DFT results

AuSn2Sb2 (space group C2/c) | PET-OMat-S (machine-learned potential) | volume per atom: 26.3 Å³ per atom
KSrZrNbO6 (space group F-43m) | DFT-PBEsol | effective mass of electrons: 0.47 m0
Se1 Te1 W1, sheet, +1% biaxial strain in its plane | DFT-PBE | calculated minimum direct energy gap: 1.239 eV
alpha-quartz SiO2 (space group P3221), -0.5% biaxial strain in the (0001) plane | DFT-PBE (remark: doubtful) | m_h* (harmonic average over directions): 3.443 m0
cubic perovskite lead metastannate, on the lattice of CaSnO3 | RPBE (remark: doubtful) | m_h* (harmonic average over directions): 1.562 m0
lithium bismuthide (Li3Bi) (space group P6_3/mmc, #194), +1.6% uniaxial strain along [11-20] | DFT (LDA) | volume per atom: 20.0 Å³ per atom
Rh2NiAgAl12 intermetallic (space group I4/mmm, #139), at 6 GPa | DFT-PBEsol | calculated band gap E_g: 0.00 eV
delafossite copper indium oxide (space group R-3m, #166), +1% biaxial strain in the (0001) plane | PET-OMat-S+D3(BJ) (machine-learned potential) | volume per atom: 14.1 Å³ per atom [expt.: unstrained CuInO2 (R-3m): volume 13.60 Å³/atom (diffraction)]
HfSnO4 (space group P-4m2) | DFT-PBE | volume per atom: 11.7 Å³ per atom
ordered Sn0.5Si0.5O2 (space group Imm2, #44) | DFT-PBEsol (remark: doubtful) | m_h* (harmonic average over directions): 3.164 m0
vanadium tantalum nitride (VTa2N3) (space group P-6m2, #187) | DFT-PBEsol (remark: doubtful) | DOS within ~0.2 eV of E_F: 0.079 states/eV per atom
ordered Cd0.25Zn0.75S (space group P3m1, #156), +1.5% biaxial strain in the (10-10) plane, other dimensions held | Stillinger-Weber (force field) | energy relative to the unstrained structure: 5.065 meV/atom | average in-plane stress (tensile positive): 2.458 GPa